DFT results

With PET-OMat-S (machine-learned potential), we obtain for gamma′-Co3Ta (under uniaxial strain of -1% in the [001] direction) a V/N of 12.0 A^3/atom. Measurements on unstrained Co3Ta (Pm-3m) find a volume of 12.36 Å³/atom (diffraction).
With HSE06@PBE, we obtain for SnSi3 (space group #160) a calculated Eg of 0.68 eV.
Calculations on B2NAs (space group #115) (under uniaxial strain of +3% in the [110] direction) with PBEsol yield a V/N of 9.6 A^3/atom.
Calculations on face-centered cubic platinum with r2SCAN yield a second-order elastic constant C44 of 53.27 GPa, a direction-averaged Drude plasma frequency of 8.849 eV, a bulk resistivity × MFP, directional mean of 3.604 10⁻¹⁶ Ω m², a νH of 0.416, an aggregate compressional wave velocity VP of 3.994 km/s and a vt (polycrystal) of 1.513 km/s. Experimentally, it has a C44 of 77 GPa (extrapolated to 0 K), a plasma energy of 6.6 eV (300 K, infrared Drude fit), a Poisson's ratio of 0.39 (298 K), a longitudinal speed of sound of 4.08 km/s (ultrasonic) and a transverse speed of sound of 1730 m/s (293 K).